First-principles data

## VCoSi (space group Pnma), (0 1 0) surface, 5.3 Å thick
GGA-PBE results
work function: 4.7 eV

## wurtzite indium phosphide, point defect Ge(P), dopant: Ge, 25%
PBE+D3(BJ) results
remark: doubtful
net μ_spin per cell: 0.184 Bohr magnetons
largest local magnetic moment (spin contribution): 0.139 Bohr magnetons

## demicheleite-(I) (bismuth sulfoiodide)
r2SCAN+D3(BJ) results
cell length a: 8.592 Å
unit-cell parameter b: 4.174 Å
c: 10.41 Å
experimental value: a = 8.516, b = 4.176, c = 10.264 Å (powder, 300 K, synchrotron XRD, on the paper's own axes)

## CaF2 (calcium fluoride) (space group Pmc2_1)
GGA-PBE results
theoretical energy band gap: 6.3 eV
experimental value: CaF2 (Fm-3m): band gap 12.0 eV

## B2 RuAl (space group Pm-3m), (110) surface, 10.5 Å film
GGA-PBE results
surface energy σ: 2.3 J m⁻²

## alpha-quartz germanium dioxide, (0001) surface, 7.6 Å thick
PBE+D3(BJ) results
electron affinity: 5.5 eV

## SnSi2Ge3 (space group I-4m2)
GLLB-SC results
theoretical energy band gap: 0.5 eV

## WSiC2 (space group P63mc)
GGA-PBEsol results
cell length a: 3.083 Å
c: 11.22 Å

## ordered In0.75Ga0.25P (space group P-43m)
GGA-PBE results
bulk modulus B0: 63 GPa

## ordered MnSe0.5Te0.5 (space group Cm)
r2SCAN+rVV10 results
largest local magnetic moment (spin contribution): 4.271 Bohr magnetons

## MoOS (space group F-43m), (1 1 0) surface, 9.8 Å thick
RPBE results
largest local magnetic moment (spin contribution): 1.391 Bohr magnetons

## TlI (thallium iodide), (110)-cut slab, roughly 15 Å in thickness, outermost Tl sites occupied by Rb
HSE06@PBE results
theoretical smallest direct gap: 2.780 eV

## ordered Sn0.5Ge0.25Si0.25O2 (space group C2), point defect Li(i)×, pure-element reservoirs, 24-atom supercell
r²SCAN results
formation energy E_f: 0.2 eV

## Ni2AgSn (space group Fm-3m), (1 1 0) surface, 4.3 Å thick
BLYP results
work function: 4.0 eV

## ilmenite-type lithium niobate (space group R-3), (0001) surface, 9.5 Å thick
r2SCAN+rVV10 results
surface energy σ: 0.5 J m⁻²

## In3P2As (space group P3m1), Se substituting for P (site 2 of 2), 25% Se
LDA results
theoretical ε(lowest unoccupied) − ε(highest occupied): 0.000 eV

## Hf2TiSnO8 (space group Cm)
RPBE results
ΔHf: -2.7 eV atom⁻¹

## ordered Au5Sb0.5As0.5 (space group R32)
PET-OMAD-S (machine-learned potential) results
cell volume per atom: 18 Å^3/atom

## Zr2Rh2BiSb (space group R3m), point defect Sn(Bi), site fraction 1/4
LDA results
theoretical maximum gap around the Fermi energy: 1.031 eV
theoretical ε(lowest unoccupied) − ε(highest occupied): 0.000 eV

## antifluorite rubidium selenide, (1 1 0) surface, 17.2 Å thick
PBE0@PBE results
theoretical energy band gap: 3.1 eV

## SnSb (tin antimonide), (100)-cut slab, roughly 15 Å in thickness, outermost Sn sites occupied by Si
WC results
work function: 4.5 eV

## ZnSn2O5 (space group Cmcm)
LAK results
remark: doubtful: it includes the strain energy of another functional's geometry
ΔHf: -1.9 eV atom⁻¹

## Pb3SSeTe (space group P3m1)
r²SCAN results
theoretical smallest direct gap: 0.891 eV

## HPbOBr (space group Pnma), neutral Pb vacancy, 32-atom cell
GGA-PBEsol results
theoretical maximum gap around the Fermi energy: 2.800 eV
theoretical ε(lowest unoccupied) − ε(highest occupied): 0.289 eV